| Compound | Space group | Case | measured | Method | Remark | Result |
|---|---|---|---|---|---|---|
| single Cr atom on freestanding 1T-TiS2 monolayer with two S vacancies at nearest sites on opposite faces | - | - | - | rev-vdW-DF2 on r2SCAN+rVV10 geometries | not checked against measurements; the empty opening is metastable; assumes that the spin changes freely | barrier to pass through the sheet from where it lands 1.14 eV |
| Pt8Al21 | I41/a, no. 88 | - | formation enthalpy -2088 kJ/mol (quoted from the de Boer and Pretorius compilations) | r2SCAN+rVV10//rev-vdW-DF2 | - | formation energy -0.79 eV/atom |
| ZnInGaO4 | R3m | Ta on Zn's site, ordered model, charge +3, no free-carrier scattering, 1e20 defects/cm³, averaged over directions | - | r2SCAN + T-matrix and Boltzmann transport | this method missed its lab check on dopants that give free carriers; the defect's scattering is probably a little low; the real, disordered material conducts heat much less well | lattice thermal conductivity at 300 K (with only the defect's force-constant change) 18.0 W/(m K) |
| gaseous CrO(OH)⁺ | - | triplet, cation of: hydroxooxochromium | - | ωB97X-D3(BJ) | - | zero-point energy 0.446 eV |
| cyclo[CH(SiI2)CHCHCHCH]* → cyclo[CH(SiI)CHCHCHCH]* + I* on the Si-terminated (110) surface of Mo3Si | - | - | - | rev-vdW-DF2 | not checked against measurements | reaction energy (each species adsorbed separately) 0.18 eV |
| amorphous HfO2 with 6.7 OH/nm² | - | reaction O-H* + Hf(NEtMe)4 → O-Hf(NEtMe)3* + HNEtMe (Hf(NEtMe)4 = tetrakis(ethylmethylamido)hafnium) at a full inhibitor layer of trimethoxy(propyl)silane (bound by Si(nPr)(OMe)3 + H* → SiC5H13O2* + CH4O; 2.5 per nm²), 1.19 nm² supercell, gas pressure 10 Pa | - | transition-state theory on r2SCAN+rVV10 | not checked against measurements; from a constrained structure, not a true saddle; one patch of a glass that a learned potential made; with estimated vibrations | log10 of the prefactor of the reaction from the adsorbed state in s⁻¹ (250 °C) 9.4; log10 of the rate constant of the reaction from the adsorbed state in s⁻¹ (250 °C) -25.9 |
| diamond cubic Si | Fd-3m, no. 227 | H_{i}-C_{Si} complex, global-minimum configuration found for each charge state | - | hybrid DFT (HSE06) | - | transition level above valence band (0/-1) 1.09 eV; pressure coefficient of the transition level's height above the valence band (0/-1) -12 meV/GPa; pressure coefficient of the transition level's depth below the conduction band (0/-1) -6 meV/GPa |
| C | Fd-3m, no. 227 | point defect N_{C}, charge 0, 1 unpaired e⁻, defect conc. 1E20/cm³ | - | HSE06 (partly with r2SCAN force constants) + T-matrix and Boltzmann transport | the same calculation in r2SCAN missed its lab check; leaves out scattering by the defect's spin or reorientation; from a small supercell, whose images affect the defect strongly | reduction of the lattice thermal conductivity at 300 K 53 %; added thermal resistivity at 300 K 0.42 m K/kW |
| aqueous half-reaction [VF(H2O)5]²⁺ + e⁻ ⇌ [VF(H2O)5]⁺ | - | - | - | ωB97M-V/SMD//B3LYP-D4 with no outer waters and a literature proton hydration energy | this method missed its lab check; the method's mean absolute error on like measurements is 0.49 V | standard reduction potential vs SHE 0.00 V |
| amorphous In-Ga-Zn-O (In:Ga:Zn = 1:3:2) | - | O atom (bonded to 2 Ga and 1 Zn; 2.64 Å from the defect) at interstitial H (charge +1; as a hydroxyl; nearest metals Zn at 2.4 Å, Zn at 2.5 Å, Ga at 2.6 Å, Zn at 2.7 Å and In at 2.7 Å) | - | DFT (r2SCAN) | not checked against measurements; a learned potential made the glass; without the cell's charged background, about 0.2 eV higher per unit of positive charge; with the core hole its sign may differ | initial-state O 1s binding-energy shift (relative to its element's mean in the defect-free film) -0.07 eV; initial-state O 1s binding-energy shift (relative to the same atom without the defect) 0.20 eV |
| quartz (SiO2) | P3221, no. 154 | H_{i}-Al_{Si} complex, charge -1, spin 1/2, about C1 symmetry, nucleus: O with 1 Si at 1.57 Å and 1 Al at 1.73 Å, 2.42 Å from the atom with the most spin | - | PBEsol on HSE06 geometries | this charge is never the stable one | isotropic ¹⁷O hyperfine coupling a -10.0 MHz; axial ¹⁷O hyperfine coupling b (A∥ = a + 2b) -6.08 MHz; quadrupole coupling eQVzz/h of ¹⁷O -3.44 MHz; net spin on the atom (in its Voronoi cell) 0.035 electrons |
| an isolated pair of neutral C and Nb atoms | - | lowest electronic state found, spin-unrestricted | - | scalar-relativistic Hartree-Fock | unlike r2SCAN's | net number of unpaired spins (1 Å apart) 3 |